Simulation summary

## hexagonal close-packed Lu
vdW-DF2 results
G (polycrystalline average): 29.8 GPa
polycrystalline Young's modulus E: 73.6 GPa
Poisson coefficient ν in the isotropic approximation: 0.236
elastic stiffness coefficient c<sub>11</sub>: 87.2 GPa
elastic stiffness coefficient c<sub>12</sub>: 28.9 GPa
elastic stiffness coefficient c<sub>13</sub>: 23.8 GPa
experimental value: shear modulus = 27.1 GPa (hcp, 300 K), Young's modulus = 68.4 GPa (hcp), Poisson's ratio = 0.261 (298 K), C11 = 88.96 GPa (hcp, single crystal, 147.4 K), C12 = 32 GPa (hcp, single crystal, 300 K, adiabatic), C13 = 28.1 GPa (hcp, single crystal, 147.4 K)

## Ca2MgSi2O7 [P-421m]
optB88-vdW results
G (polycrystalline average): 39.5 GPa
polycrystalline Young's modulus E: 104 GPa
Poisson coefficient ν in the isotropic approximation: 0.315
elastic stiffness coefficient c<sub>11</sub>: 153 GPa
elastic stiffness coefficient c<sub>12</sub>: 84.9 GPa
elastic stiffness coefficient c<sub>13</sub>: 52.6 GPa
experimental value: C11 = 175 GPa (295 K, piezoelectric resonance), C13 = 66 GPa (295 K, piezoelectric resonance)

## AlB2-type ZrB<sub>2</sub>
r2SCANh results
G (polycrystalline average): 247 GPa
polycrystalline Young's modulus E: 556 GPa
Poisson coefficient ν in the isotropic approximation: 0.127
elastic stiffness coefficient c<sub>11</sub>: 594 GPa
elastic stiffness coefficient c<sub>12</sub>: 55.1 GPa
elastic stiffness coefficient c<sub>13</sub>: 121 GPa
experimental value: shear modulus = 221 GPa, Young's modulus = 500 GPa (298 K, common value for TiB2, ZrB2 and HfB2), Poisson's ratio = 0.144 (AlB2 type), C11 = 567.8 GPa (single crystal, 300 K), C12 = 56.9 GPa (single crystal, 300 K), C13 = 121 GPa (hexagonal)

## Cs2W3O9(TeO3) [P63]
r2SCAN+D3 results
G (polycrystalline average): 32.6 GPa
polycrystalline Young's modulus E: 82.9 GPa
Poisson coefficient ν in the isotropic approximation: 0.273
elastic stiffness coefficient c<sub>11</sub>: 164 GPa
elastic stiffness coefficient c<sub>12</sub>: 65.5 GPa
elastic stiffness coefficient c<sub>13</sub>: 32.4 GPa

## thorianite (ThO<sub>2</sub>)
rev-vdW-DF2 results
G (polycrystalline average): 91.5 GPa
polycrystalline Young's modulus E: 237 GPa
Poisson coefficient ν in the isotropic approximation: 0.297
elastic stiffness coefficient c<sub>11</sub>: 358 GPa
elastic stiffness coefficient c<sub>12</sub>: 113 GPa
elastic stiffness coefficient c<sub>13</sub>: 113 GPa
experimental value: shear modulus = 100 GPa (fluorite), Young's modulus = 240 GPa (cubic), Poisson's ratio = 0.297 (polycrystal, 298 K, resonance), C11 = 367 GPa (fluorite, single crystal), C12 = 106 GPa (fluorite, single crystal, 300 K, ultrasonic pulse-echo)

## Na2Mg(CO3)2 [R-3]
vdW-DF2 results
G (polycrystalline average): 37.4 GPa
polycrystalline Young's modulus E: 95.1 GPa
Poisson coefficient ν in the isotropic approximation: 0.271
elastic stiffness coefficient c<sub>11</sub>: 171 GPa
elastic stiffness coefficient c<sub>12</sub>: 44.9 GPa
elastic stiffness coefficient c<sub>13</sub>: 28.8 GPa

## CoS2 [Pa-3]
r2SCAN+D3 results
G (polycrystalline average): 72.1 GPa
polycrystalline Young's modulus E: 181 GPa
Poisson coefficient ν in the isotropic approximation: 0.255
elastic stiffness coefficient c<sub>11</sub>: 204 GPa
elastic stiffness coefficient c<sub>12</sub>: 82.4 GPa
elastic stiffness coefficient c<sub>13</sub>: 82.4 GPa

## tetragonal zircon BiVO4 [I41/amd]
revPBE results
G (polycrystalline average): 33.9 GPa
polycrystalline Young's modulus E: 91.2 GPa
Poisson coefficient ν in the isotropic approximation: 0.345
elastic stiffness coefficient c<sub>11</sub>: 150 GPa
elastic stiffness coefficient c<sub>12</sub>: 38.4 GPa
elastic stiffness coefficient c<sub>13</sub>: 76.9 GPa

## cubic perovskite KMgF<sub>3</sub>
r²SCAN results
G (polycrystalline average): 51.5 GPa
polycrystalline Young's modulus E: 127 GPa
Poisson coefficient ν in the isotropic approximation: 0.230
elastic stiffness coefficient c<sub>11</sub>: 149 GPa
elastic stiffness coefficient c<sub>12</sub>: 42.5 GPa
elastic stiffness coefficient c<sub>13</sub>: 42.5 GPa
experimental value: shear modulus = 48.75 GPa (perovskite, single crystal, 293 K, Hill average of single-crystal constants, ultrasonic pulse), Poisson's ratio = 0.234 (cubic perovskite, 298 K, Hill average of single-crystal elastic constants, ultrasonic pulse), C11 = 138 GPa, C12 = 43.6 GPa

## BN [F-43m]
vdW-DF-cx results
G (polycrystalline average): 381 GPa
polycrystalline Young's modulus E: 855 GPa
Poisson coefficient ν in the isotropic approximation: 0.121
elastic stiffness coefficient c<sub>11</sub>: 776 GPa
elastic stiffness coefficient c<sub>12</sub>: 175 GPa
elastic stiffness coefficient c<sub>13</sub>: 175 GPa
experimental value: shear modulus = 409 GPa (cubic, isotropic average), Young's modulus = 850 GPa (cubic, polycrystal, bulk, 100 nm indent depth, nanoindentation), Poisson's ratio = 0.12 (single crystal, dense-aggregate value from single-crystal elastic constants), C11 = 820 GPa, C12 = 190 GPa (cubic (c-BN))

## rock-salt KI
optB86b-vdW results
G (polycrystalline average): 6.80 GPa
polycrystalline Young's modulus E: 17.4 GPa
Poisson coefficient ν in the isotropic approximation: 0.281
elastic stiffness coefficient c<sub>11</sub>: 34.2 GPa
elastic stiffness coefficient c<sub>12</sub>: 2.7 GPa
elastic stiffness coefficient c<sub>13</sub>: 2.7 GPa
experimental value: shear modulus = 5.96 GPa, Young's modulus = 14 GPa, Poisson's ratio = 0.3, C11 = 27.6 GPa (295 K), C12 = 4.3 GPa (rocksalt)

## rutile NiF2 [P42/mnm]
BEEF-vdW results
G (polycrystalline average): 39.8 GPa
polycrystalline Young's modulus E: 105 GPa
Poisson coefficient ν in the isotropic approximation: 0.322
elastic stiffness coefficient c<sub>11</sub>: 121 GPa
elastic stiffness coefficient c<sub>12</sub>: 88.3 GPa
elastic stiffness coefficient c<sub>13</sub>: 72.5 GPa
experimental value: shear modulus = 45.9 GPa, Poisson's ratio = 0.331 (rutile, 300 K, Hill average from single-crystal elastic constants, ultrasonic pulse), C11 = 145 GPa (300 K, ultrasonic pulse superposition), C12 = 110.4 GPa (300 K, ultrasonic pulse superposition), C13 = 90.9 GPa (300 K, ultrasonic pulse superposition)

## beta-FeB
revTPSS results
G (polycrystalline average): 156 GPa
polycrystalline Young's modulus E: 402 GPa
Poisson coefficient ν in the isotropic approximation: 0.285
elastic stiffness coefficient c<sub>11</sub>: 404 GPa
elastic stiffness coefficient c<sub>12</sub>: 277 GPa
elastic stiffness coefficient c<sub>13</sub>: 198 GPa
experimental value: Young's modulus = 343 GPa (298 K), Poisson's ratio = 0.15

## BaMnF<sub>4</sub> [Cmc2<sub>1</sub>]
r2SCAN+rVV10 results
G (polycrystalline average): 23.3 GPa
polycrystalline Young's modulus E: 61.7 GPa
Poisson coefficient ν in the isotropic approximation: 0.324
elastic stiffness coefficient c<sub>11</sub>: 148 GPa
elastic stiffness coefficient c<sub>12</sub>: 43.4 GPa
elastic stiffness coefficient c<sub>13</sub>: 61.4 GPa

## GdVO4 [I41/amd]
HSE results
G (polycrystalline average): 49.2 GPa
polycrystalline Young's modulus E: 131 GPa
Poisson coefficient ν in the isotropic approximation: 0.332
elastic stiffness coefficient c<sub>11</sub>: 231 GPa
elastic stiffness coefficient c<sub>12</sub>: 42.3 GPa
elastic stiffness coefficient c<sub>13</sub>: 84.7 GPa

## Be<sub>4</sub>B [P4/nmm]
revTPSS results
G (polycrystalline average): 152 GPa
polycrystalline Young's modulus E: 335 GPa
Poisson coefficient ν in the isotropic approximation: 0.100
elastic stiffness coefficient c<sub>11</sub>: 377 GPa
elastic stiffness coefficient c<sub>12</sub>: -13.6 GPa
elastic stiffness coefficient c<sub>13</sub>: 55.5 GPa
experimental value: shear modulus = 135 GPa (ceramic, contains BeO and BeB2 impurities and some porosity), Poisson's ratio = 0.094 (ceramic, 1.5% voids)

## half-Heusler ZrCoSb
GGA-PBE results
G (polycrystalline average): 78.5 GPa
polycrystalline Young's modulus E: 197 GPa
Poisson coefficient ν in the isotropic approximation: 0.258
elastic stiffness coefficient c<sub>11</sub>: 267 GPa
elastic stiffness coefficient c<sub>12</sub>: 70.5 GPa
elastic stiffness coefficient c<sub>13</sub>: 70.5 GPa
experimental value: Young's modulus = 207 GPa (half-Heusler, polycrystal, PEM)

## filled skutterudite LaRu<sub>4</sub>P<sub>12</sub>
BLYP results
G (polycrystalline average): 91.5 GPa
polycrystalline Young's modulus E: 224 GPa
Poisson coefficient ν in the isotropic approximation: 0.223
elastic stiffness coefficient c<sub>11</sub>: 249 GPa
elastic stiffness coefficient c<sub>12</sub>: 77.0 GPa
elastic stiffness coefficient c<sub>13</sub>: 77.0 GPa

## alpha-Zr [P63/mmc]
HSE06+D3 results
G (polycrystalline average): 53.8 GPa
polycrystalline Young's modulus E: 138 GPa
Poisson coefficient ν in the isotropic approximation: 0.283
elastic stiffness coefficient c<sub>11</sub>: 183 GPa
elastic stiffness coefficient c<sub>12</sub>: 64.8 GPa
elastic stiffness coefficient c<sub>13</sub>: 66.1 GPa
experimental value: shear modulus = 35.8 GPa (polycrystal), Young's modulus = 94.5 GPa (hcp, average), Poisson's ratio = 0.34 (polycrystal, 295 K), C11 = 144 GPa (hexagonal, single crystal, 298 K), C12 = 72.5 GPa (hexagonal, single crystal, 298 K), C13 = 65.3 GPa (single crystal, ultrasonic)

## B2 CsBr
optB88-vdW results
G (polycrystalline average): 10.4 GPa
polycrystalline Young's modulus E: 26.1 GPa
Poisson coefficient ν in the isotropic approximation: 0.250
elastic stiffness coefficient c<sub>11</sub>: 32.6 GPa
elastic stiffness coefficient c<sub>12</sub>: 9.8 GPa
elastic stiffness coefficient c<sub>13</sub>: 9.8 GPa
experimental value: shear modulus = 8.8 GPa (cubic, 293 K, polycrystal average from single-crystal data), Young's modulus = 22 GPa, Poisson's ratio = 0.266 (polycrystal, 293 K, Hill average computed from single-crystal elastic constants), C11 = 34.37 GPa (single crystal, 4.2 K), C12 = 8.27 GPa (CsCl type, single crystal, 286 K)

## Eu [Im-3m]
r²SCAN results
G (polycrystalline average): 9.77 GPa
polycrystalline Young's modulus E: 24.1 GPa
Poisson coefficient ν in the isotropic approximation: 0.236
experimental value: Eu (bcc, Im-3m): shear modulus = 7.8 GPa (300 K), Young's modulus = 18.2 GPa (298 K), Poisson's ratio = 0.167

## GdAlO<sub>3</sub> perovskite
HSE06+D3 results
G (polycrystalline average): 131 GPa
polycrystalline Young's modulus E: 327 GPa
Poisson coefficient ν in the isotropic approximation: 0.245
elastic stiffness coefficient c<sub>11</sub>: 321 GPa
elastic stiffness coefficient c<sub>12</sub>: 125 GPa
elastic stiffness coefficient c<sub>13</sub>: 130 GPa
experimental value: shear modulus = 120 GPa (perovskite, isotropic aggregate value)

## L10 NbIr
vdW-DF-cx results
G (polycrystalline average): 115 GPa
polycrystalline Young's modulus E: 303 GPa
Poisson coefficient ν in the isotropic approximation: 0.320
elastic stiffness coefficient c<sub>11</sub>: 470 GPa
elastic stiffness coefficient c<sub>12</sub>: 146 GPa
elastic stiffness coefficient c<sub>13</sub>: 208 GPa
experimental value: Young's modulus = 268 GPa (L1_0)

## InNbO<sub>4</sub> [P2/c]
MS2 results
G (polycrystalline average): 64.4 GPa
polycrystalline Young's modulus E: 172 GPa
Poisson coefficient ν in the isotropic approximation: 0.337
elastic stiffness coefficient c<sub>11</sub>: 261 GPa
elastic stiffness coefficient c<sub>12</sub>: 147 GPa
elastic stiffness coefficient c<sub>13</sub>: 149 GPa